PbFCl-type FSY | r²SCAN | formation enthalpy -3.35 eV/atom
BiLiSe2 (Fd-3m) | r2SCAN+rVV10 | formation enthalpy -0.83 eV/atom
CNNaO (R3m) | r²SCAN | formation enthalpy -1.04 eV/atom; vs measured: formation enthalpy -405 kJ/mol, or -1.05 eV/atom (298.15 K, critically evaluated thermochemical data)
LiBaP (P63/mmc) | r2SCAN+rVV10 | formation enthalpy -1.12 eV/atom
BMg3N3 (P-6m2) | r2SCAN+rVV10 | formation enthalpy -1.06 eV/atom
C4UW4 (P4/m) | r²SCAN | formation enthalpy -0.17 eV/atom
NaOsAlH6 (F-43m) | r2SCAN+rVV10 | formation enthalpy -0.16 eV/atom
LiCrSe2 (P-3m1) | r²SCAN | formation enthalpy -1.12 eV/atom
CaF2 (Pnma) | r2SCAN+rVV10 | formation enthalpy -4.26 eV/atom; vs measured: CaF2 (Fm-3m): formation enthalpy -1219.6 kJ/mol
BaS4SnZn (I-4) | vdW-DF-cx | formation enthalpy -1.06 eV/atom
AsGeNi2 (P-6m2) | r²SCAN | formation enthalpy -0.28 eV/atom
RbNaMg2F6 (P4mm) | r²SCAN | formation enthalpy -3.50 eV/atom
KBa2SbS4 (Cm) | r2SCAN+rVV10 | formation enthalpy -1.66 eV/atom
As3In2K3 (Cmce) | r2SCAN+rVV10 | formation enthalpy -0.59 eV/atom
LuTaCN (P4/nmm) | DFT-LDA | formation enthalpy -1.39 eV/atom
vacancy-ordered double perovskite Rb2TeCl6 (Fm-3m) | r2SCAN+rVV10 | formation enthalpy -1.56 eV/atom; vs measured: formation enthalpy -1237 kJ/mol, or -1.425 eV/atom (single crystal, 298 K)
IK2N3 (P4/mbm) | r²SCAN | formation enthalpy -0.69 eV/atom
Sr5Ge3 (I4/mcm) | r²SCAN | formation enthalpy -0.66 eV/atom
ordered Sc0.25Al0.75N (Pmn2_1) | r²SCAN | formation enthalpy -1.67 eV/atom
Ra4Se6Zr (R-3c) | r2SCAN+rVV10 | formation enthalpy -2.12 eV/atom
DyInMg (P-62m) | r²SCAN | formation enthalpy -0.51 eV/atom
Cl10PtSc6 (P-1) | r2SCAN+rVV10 | formation enthalpy -2.18 eV/atom
AsBiCs2Sn (Pbam) | r²SCAN | formation enthalpy -0.50 eV/atom
BiGeTe3 (R3m), no spin | optB86b-vdW | formation enthalpy -0.10 eV/atom